| Formula | Symmetry | measured | Theory | Result |
|---|---|---|---|---|
| mullite-type Bi2Ga4O9 | - | bulk modulus = 102 GPa (synchrotron powder XRD in diamond anvil cell) | r²SCAN | K0 104 GPa |
| calcium hexaboride | Pm-3m, no. 221 | formation enthalpy = -28.6 kcal/mol (298 K) | r2SCAN+rVV10 | formation energy per atom -0.47 eV atom⁻¹ |
| gallium arsenide | - | a = 5.654 Å (zincblende) | revPBE+D3 | cell parameter a 5.650 Å |
| klockmannite copper(II) selenide | P6_3/mmc, no. 194 | volume = 19.31 Å³/atom (diffraction) | AM05 | average volume per atom 19.5 Å³ per atom |